DFT results

Formula	Space group	Case	expt.	Method	Remark	Result
BiPt2SbAs2	No. 4	-	-	r2SCAN	-	reflectivity at 589 nm 55.98 %; extinction coefficient k at 589 nm 3.078; 193 nm refractive index 1.437; extinction coefficient k at 193 nm 2.317
CrNb3	No. 225	neutral Nb on the Cr site (Nb_Cr), 32-atom supercell, Nb-rich conditions	-	PBEsol	-	E_f 0.2 eV
Al3In2N5	No. 5	Zn dopant on an Al site (Zn_Al) (site 1 of 2), substituted fraction x = 1/9	-	r2SCAN+rVV10	-	net spin magnetic moment per cell 1 Bohr magnetons; maximum local spin moment 0.194 Bohr magnetons
Al2GaInB2As6	No. 6	-	-	PET-OMat-S (machine-learned potential)	-	formation energy per atom -0.1 eV per atom
CuAgSnS2Se	P21	-	-	PET-OMAD-S (machine-learned potential)	-	V/N 22 Å^3/atom
TaInO3(010) surface	No. 12	8.3 Å thick	-	HISS	-	electron affinity χ 2.6 eV
defect chalcopyrite ZnGa2Se4	I-4	-	band gap 2.47 eV (powder, 295 K, diffuse reflectance)	DD-RSH-CAM	-	calculated widest gap in the density of states around EF 2.872 eV; calculated HOMO-LUMO energy gap ΔEHL 2.872 eV
K8BC7	P2	far pair	-	r2SCAN	-	net spin magnetic moment per cell 2 Bohr magnetons; maximum local spin moment 0.175 Bohr magnetons; defect pairing energy (negative when pairing is favourable) 0.009 eV
MgZn2WO6	R3	In substituting for Zn (3-fold site), 1 in 8	-	PBEsol	-	ΔE_sub 1.0 eV
FeCaB	No. 129	neutral Ca interstitial (Ca_i), 24-atom cell, μi = μi(pure element)	-	r2SCAN	-	E_f 3.1 eV
MoWSSe3	-	two-dimensional crystal	-	PBEsol	doubtful	electron affinity χ 3.9 eV
La4As3Se	No. 13	-	-	r2SCAN	-	a-axis lattice constant 7.565 Å; lattice parameter b 8.735 Å; unit-cell parameter c 7.563 Å